Calculated properties

PBEsol predicts that Ga2AlP3 (I-4m2, no. 119) (remark: without LO-TO splitting) has a top zone-centre optical mode of 445 cm^-1.
PBEsol predicts that CsKSe (F-43m) (remark: without LO-TO splitting) has a top zone-centre optical mode of 101 cm^-1.
PBEsol gives K2PbSnSb2 (P3m1, no. 156) (remark: without LO-TO splitting) a top zone-centre optical mode of 169 cm^-1.
PBEsol gives InGaAsP (P-4m2, no. 115) (remark: without LO-TO splitting) a top zone-centre optical mode of 339 cm^-1.
PBEsol predicts that β-TeO3 (uniaxially strained by +2% along [0001]) (remark: without LO-TO splitting) has a top zone-centre optical mode of 775 cm^-1.
PBEsol predicts that LaAuGa2 (R-3m, no. 166) (biaxially strained by -3% in the (0001) plane) (remark: without LO-TO splitting) has a top zone-centre optical mode of 204 cm^-1.
EAM (force field) gives CoCuPd8 (Cmmm, no. 65) (9 GPa) (remark: without LO-TO splitting) a top zone-centre optical mode of 256 cm^-1.
PET-OMat-S (machine-learned potential) gives KF2 (I4/mmm) (remark: without LO-TO splitting) a top zone-centre optical mode of 441 cm^-1.
PBEsol predicts that BaSrMgMoO6 (F-43m, no. 216) (5 GPa) (remark: without LO-TO splitting) has a top zone-centre optical mode of 832 cm^-1.
optB88-vdW gives MgNiP (P-6m2, no. 187) (remark: without LO-TO splitting) a top zone-centre optical mode of 395 cm^-1.
r²SCAN gives Mg5ZnTe6 (P-31m, no. 162) (uniaxially strained by +1% along [0001]) (remark: without LO-TO splitting) a top zone-centre optical mode of 288 cm^-1.
PET-OMat-S (machine-learned potential) gives Ga7NAs6 (R3, no. 146) (remark: without LO-TO splitting) a top zone-centre optical mode of 477 cm^-1.
PET-MAD-S 1.6 (machine-learned potential) gives AgCu2Pt (Ama2, no. 40) (remark: without LO-TO splitting) a top zone-centre optical mode of 220 cm^-1.
r²SCAN gives AgCu3O2 (P2, no. 3) (in the InCu3O2 lattice) (remark: without LO-TO splitting) a top zone-centre optical mode of 613 cm^-1.
PBEsol predicts that palmierite-type Ba3P2O8 (under +4.5% shear between [1-100] and [11-20]) (remark: without LO-TO splitting) has a top zone-centre optical mode of 1022 cm^-1. In the lab, unstrained Ba3P2O8 (R-3m) shows a highest zone-centre phonon of 1043 cm⁻¹ (powder, Raman).
PBEsol0 gives HgCN2 (R-3m) (remark: without LO-TO splitting) a top zone-centre optical mode of 2033 cm^-1.
MACE-MPA-0 (machine-learned potential) predicts that Ca2CrN2 (C2/m, no. 12) (remark: without LO-TO splitting) has a top zone-centre optical mode of 644 cm^-1.
PBEsol gives LaYO3 (P3m1, no. 156) (biaxially strained by -0.75% in the (0001) plane) (remark: without LO-TO splitting) a top zone-centre optical mode of 492 cm^-1.
r²SCAN predicts that Li2SrSnTe2Se2 (Fmm2, no. 42) (remark: without LO-TO splitting) has a top zone-centre optical mode of 336 cm^-1.
MACE-MPA-0+D3(BJ) (machine-learned potential) predicts that Ca2Al2Se5 (P-3m1) (+0.5% biaxial strain in the (0001) plane) (remark: without LO-TO splitting) has a top zone-centre optical mode of 444 cm^-1.
r²SCAN predicts that V5Pd (Cmmm, no. 65) (uniaxially strained by -2.25% along [001]) (remark: without LO-TO splitting) has a top zone-centre optical mode of 295 cm^-1.
HISS gives ordered In0.25Ga0.75As (Pmm2, no. 25) (biaxially strained by -1% in the (010) plane) (remark: without LO-TO splitting) a top zone-centre optical mode of 282 cm^-1.
r²SCAN predicts that LuSbTe (I4/mmm, no. 139) (remark: without LO-TO splitting) has a top zone-centre optical mode of 126 cm^-1.
r²SCAN predicts that In2Ga3As2Sb3 (R3m, no. 160) (remark: without LO-TO splitting) has a top zone-centre optical mode of 250 cm^-1.
PET-OMat-S (machine-learned potential) gives Ca2AuGa3 (Cm, no. 8) (remark: without LO-TO splitting) a top zone-centre optical mode of 203 cm^-1.
PBEsol gives Pb2Be2SSe3 (P3m1, no. 156) (remark: without LO-TO splitting) a top zone-centre optical mode of 459 cm^-1.
r²SCAN gives ScBiS2 (C2/c, no. 15) (remark: without LO-TO splitting) a top zone-centre optical mode of 355 cm^-1.
r²SCAN gives MoCu2Au2 (P-3m1) (remark: without LO-TO splitting) a top zone-centre optical mode of 238 cm^-1.
MACE-MPA-0 (machine-learned potential) predicts that AuCuZn (P3m1) (remark: without LO-TO splitting) has a top zone-centre optical mode of 189 cm^-1.
PBEsol predicts that TaNbAsN (Pc, no. 7) (remark: without LO-TO splitting) has a top zone-centre optical mode of 784 cm^-1.
PBEsol gives BeZn3SeTe3 (Pmm2) (remark: without LO-TO splitting) a top zone-centre optical mode of 458 cm^-1.
N12 predicts that Sn3Pb3S2Se4 (C2, no. 5) (biaxially strained by +1% in the (010) plane) (remark: without LO-TO splitting) has a top zone-centre optical mode of 180 cm^-1.